{"formula": "IrMgSb", "sg": "F-43m", "case": "H interstitial defect (H_i)", "xc": "r²SCAN", "H binding energy (one added atom) [eV]": -0.20, "ΔV on adding one H atom [Å³]": 3.8, "net spin moment change of the simulation cell after inserting one hydrogen atom [μB]": 0.00}
{"formula": "PtAg2Br6", "sg": "P-31m", "xc": "HSE06", "calculated Eg (direct) [eV]": 1.62}
{"formula": "Pt2BaSb2", "sg": "C2/m", "xc": "r²SCAN", "crystallographic density Dx [g/cm^3]": 10.51, "energy above the lowest-energy combination of other phases [meV atom⁻¹]": -35, "E_coh [eV atom⁻¹]": 4.60, "Fermi-level density of states [per eV per atom]": 0.50}
{"formula": "KSbP2S6", "sg": "P2_1", "xc": "HSE06", "calculated Eg (direct) [eV]": 3.11, "calculated electronic band gap Eg with SOC included [eV]": 3.04, "experimental value": "optical gap = 2.9 eV (give or take 0.1, at room temperature, by diffuse reflectance, on a powder)"}
{"formula": "cubic CdO2", "xc": "r²SCAN", "V/N [A^3/atom]": 12.5}
{"formula": "ZrMgF6", "sg": "Fm-3m", "xc": "r²SCAN", "formation energy [eV atom⁻¹]": -3.97}
{"formula": "Na4BaAsP", "sg": "R3m", "xc": "r2SCAN+rVV10 with independent particles and HSE06's gap, at long wavelengths", "independent-particle birefringence Δn in the long-wavelength limit": 0.116, "zero-frequency IPA refractive index n(0)": 2.72}
{"formula": "AgSn3SbTe5", "sg": "R3m", "xc": "r²SCAN", "V/N [A^3/atom]": 31.0}
{"formula": "layered perovskite NiK2F4", "xc": "r2SCAN+U", "formation energy [eV atom⁻¹]": -2.77}
{"formula": "Zr2CuP2", "sg": "P63/mmc", "xc": "PBEsol", "formation energy [eV atom⁻¹]": -1.14}
{"formula": "TaZrTe6", "sg": "P2_1/m", "xc": "r2SCAN+rVV10", "largest principal plasma frequency [eV]": 6.71, "average in-plane plasma frequency [eV]": 4.98}
{"formula": "SnSrCs2Br6", "sg": "I4/m", "xc": "r2SCAN+rVV10", "crystallographic density Dx [g/cm^3]": 4.04, "energy above the lowest-energy combination of other phases [meV atom⁻¹]": 26, "E_coh [eV atom⁻¹]": 3.39}